Rb2Au6SnGe (space group R3m) by DFT-HSE06 → theoretical band gap 0.2 eV
Ir4CuAuZn6 (space group P2/m, monoclinic) by DFT-HSE06 → theoretical band gap 0.0 eV
In2SeS (space group P2_1/m, monoclinic) by DFT-r2SCAN → theoretical band gap 1.0 eV
SrPbH2O2ClBr (space group P3m1) by B1WC → theoretical band gap 4.1 eV
AuVO3 (space group R-3) by r2SCANh → theoretical band gap 1.4 eV
SrGeF (space group R-3m, rhombohedral) by r2SCAN+D3(BJ) → theoretical band gap 0.7 eV
Cs2AlH4F (space group P4/mmm, tetragonal) by DFT-HSE06 → theoretical band gap 2.8 eV
In2CS (space group I-42d, tetragonal) by MS2 → theoretical band gap 0.8 eV
tetragonal BTO, applied [100]–[001] shear of +1.8% by LDA+U (remark: doubtful) → theoretical band gap 2.1 eV; vs measured: unstrained BaTiO3 (tetragonal, P4mm): band gap = 3.3 eV
Cu2SiSe3 (space group P2_1/c, monoclinic), +1.5% (001) biaxial strain by M11 (remark: doubtful: the k-points may have missed a band edge, or a crossing of bands) → theoretical band gap 6.5 eV
ZrCo6P4 (space group P-6m2, hexagonal), under biaxial strain of +2.4% in the (10-10) plane, other dimensions fixed by PBEsol+DMFT → theoretical band gap 0.0 eV
BaMgAu (space group P-62m), +3% uniaxial strain along [11-20] by DFT-HSE06 → theoretical band gap 0.0 eV
BaMgZn2 (space group R3m, rhombohedral), uniaxially strained by +2% along [0001], zero transverse strain by DFT-HSE06 → theoretical band gap 0.0 eV
Li9Mg2CdO3 (space group P-3m1, trigonal) by DFT-r2SCAN → theoretical band gap 0.0 eV
Sr2Zr3O8 (space group C2/m, monoclinic) by RS-DDH → theoretical band gap 6.5 eV
Mg4TiSnO8 (space group P-1, triclinic) by DFT-HSE06 → theoretical band gap 4.3 eV
Sc2TlInSe4 (space group P2/m, monoclinic) by DFT-HSE06 → theoretical band gap 0.7 eV
Mg2PtSn (space group Cmc2_1, orthorhombic) by DFT (LDA) → theoretical band gap 0.0 eV
FeCu12In3 (space group P4/mmm, tetragonal), ε_[100] = +3%, uniaxial by DFT-HSE06 → theoretical band gap 0.0 eV
Al4Ti3O12 (space group R-3, rhombohedral) by PBEsol+U → theoretical band gap 3.2 eV
Pt3CuAl2 (space group P3m1, trigonal) by r2SCAN+rVV10 → theoretical band gap 0.0 eV
Ti3TaTl2C2 (space group P3m1) by r2SCAN+SOC → theoretical band gap 0.0 eV
Zn2SnSiBi4 (space group I-4, tetragonal) by DFT-HSE06 → theoretical band gap 0.0 eV
K4ZnAsP (space group R3m) by DFT-PBEsol → theoretical band gap 0.9 eV
La6GeTe3S2 (space group C2/m, monoclinic), ε_[010] = +2.4%, uniaxial by DFT-r2SCAN → theoretical band gap 0.0 eV
MoCl6 (space group P-31m) by DFT (LDA) → theoretical band gap 1.0 eV
RbVBr6 (space group F-43m, cubic) by rSCAN → theoretical band gap 0.4 eV
Co5Ir2 (space group C2/m, monoclinic) by DFT-PBEsol → theoretical band gap 0.0 eV
LaCr2AlO6 (space group R3, rhombohedral) by PBEsol+U (remark: not the ground state) → theoretical band gap 2.2 eV
Cs5AuO2Te (space group P4/mmm, tetragonal), ε_[001] = +1.5%, uniaxial by ωB97X → theoretical band gap 6.2 eV
Ni2Fe2Co2Pd (space group Cm, monoclinic), ordered, space group R3m, 0% unlike pairs by DFT-HSE06 → theoretical band gap 0.0 eV
cubic perovskite calcium manganate by DFT-HSE06 (remark: not the ground state) → theoretical band gap 0.8 eV; vs measured: CaMnO3 (Pnma): optical gap = 1.55 eV (at room temperature, from the onset of optical conductivity)